Ir₃Li₃SiSn₂Ti₃ [Imm2] | r²SCAN (remark: doubtful) | electron band mass: 0.92 m_0
CdLa₂O₆V [R3̄], at the lattice parameters of MgLa₂VO₆ | r²SCAN+D3(BJ) | highest spin magnetic moment among all atomic sites: 0.796 μB
Cd₄GeO₈Sn [C2/m], +1.5% biaxial strain parallel to (010) | HSE | theoretical E_g^dir: 1.873 eV | strain energy: 4.032 meV atom⁻¹ | average of the two in-plane principal stresses (tension taken as positive): 3.240 GPa
NTi | GGA-PBEsol | EPC constant λ: 0.672 | electronic mean free path at T = 300 K: 4.349 nm
GePt₄Si₃ [Pm] | SevenNet-0 (machine-learned potential) (remark: without LO-TO splitting) | highest optical phonon frequency at Γ: 361 cm⁻¹
F₂H₄K₃Na₃ [Cm] | SevenNet-0 (machine-learned potential) | shear modulus (VRH average): 11.29 GPa | VRH-averaged elastic modulus E: 27.73 GPa | maximum zone-centre vibrational frequency of the computational cell: 769.5 cm⁻¹ | mixing energy relative to K₃H₂F and Na₃H₂F in the P3̄m1 structure: 45.05 meV atom⁻¹ | ν_VRH: 0.228 | v_L (polycrystal): 4.282 km s⁻¹
Co₃Cr₂Ta₆V [Immm] | r²SCAN (remark: doubtful; without LO-TO splitting) | highest optical phonon frequency at Γ: 283 cm⁻¹
As₅BGa₄ [I4̄] | AM05 | theoretical E_g^dir: 1.165 eV
MoN₆Nb₂Zr₃ [P6̄m2] | r²SCAN | heat of formation: -1.37 eV per atom
CNTiV [R3m] | r²SCAN+rVV10 | bulk resistivity × MFP, basal plane: 8.057 10⁻¹⁶ Ω m² | ρλ product along [001]: 14.53 10⁻¹⁶ Ω m²
MgO₃Si [R32], 2 GPa | GW (G₀W₀@r²SCAN) | theoretical E_g: 8.44 eV [lab value: MgO3Si (enstatite, Pbca) at ambient pressure: band gap 8.8 eV (300 K, normal-incidence specular reflectance)]
CsMg₄P₃ [P4/mmm] | PET-OMat-S (machine-learned potential) | elastic modulus C44: 8.48 GPa | ν_VRH: 0.242 | v_L (polycrystal): 4.569 km s⁻¹ | transverse sound velocity v_t of the polycrystalline aggregate: 2.665 km s⁻¹ | θ_D^el: 298.4 K
S₃Se₃Sn₂Zr [R3] | HSE06+D3(BJ) | electron band mass: 0.50 m_0
HfRh₉V₂ [P3̄m1], +1.6% biaxial strain in (0001), no Poisson relaxation | GGA-PBEsol (remark: without LO-TO splitting) | highest optical phonon frequency at Γ: 253 cm⁻¹
CdPbF6 [R-3], -1.5% biaxial strain in the (0001) plane | r²SCAN | theoretical E_g: 3.06 eV
BaCu₂ [P6/mmm] | DFT-LDA | heat of formation: 0.10 eV per atom
N₂TaV [Pmm2] | r²SCAN | heat of formation: -1.29 eV per atom
O₄ScTa [I4₁md], at the lattice parameters of GaTaO₄ | MN12-SX | theoretical E_g: 5.25 eV
AuBa₂CaSr [P4/mmm] | HSE (remark: doubtful: it includes the strain energy of another functional's geometry) | heat of formation: -0.30 eV per atom
Sn2PbSiO8 [C2/m] | GGA-PBEsol | bulk modulus B_0: 186 GPa
F₆NiPt [R3̄] | BLYP | net magnetization: 0.25 μ_B/atom [lab value: saturation moment per atom 0.136 μB (LiSbF6 type, 4.2 K, magnetization vs 1/H)]
MgLaCoAl2 [P4/mmm] | SevenNet-l3i5 (machine-learned potential) | volume: 19.7 Å³/atom
Ag₉Cu [P4/mmm] | DFT-LDA (remark: doubtful: it includes the strain energy of another functional's geometry) | heat of formation: 0.05 eV per atom
Bi₂O₂S [P3̄m1], -1% biaxial strain parallel to (0001) | GGA-PBEsol | strain energy: 1.791 meV atom⁻¹ | average of the two in-plane principal stresses (tension taken as positive): -1.536 GPa
ZrAgZn2 [Fm-3m] | GGA-PBEsol | bulk modulus B_0: 120 GPa
monoclinic AgCNS, 16 GPa | BLYP | mean high-frequency relative permittivity: 7.050 | static refractive index n(0) averaged over directions: 2.655
HgMgTe₄Zn₂ [P3m1] | r²SCAN | lowest ω_opt(Γ) (< 0 if imaginary): 23.45 cm⁻¹
MgS₂SeSn₂ [Immm] | r²SCAN (remark: doubtful: the gap is so narrow that the bands may be inverted) | electron band mass: 0.25 m_0
AlBN₂ [P4̄m2] | GGA-PBEsol (remark: without LO-TO splitting) | highest optical phonon frequency at Γ: 938 cm⁻¹
CdMg₃S₂Te₂ [Pm] | HISS | theoretical E_g: 2.22 eV
O₄TaY [Cmc2₁] | GGA-PBEsol (remark: without LO-TO splitting) | highest optical phonon frequency at Γ: 887 cm⁻¹ [lab value: O4TaY (C2/c): highest zone-centre phonon 825 cm⁻¹ (powder, Raman at room temperature)]
As₂Hg₃I₂ [P1̄], at the lattice parameters of Hg₃Sb₂I₂ | r²SCAN+D3(BJ) (remark: without LO-TO splitting) | highest optical phonon frequency at Γ: 217 cm⁻¹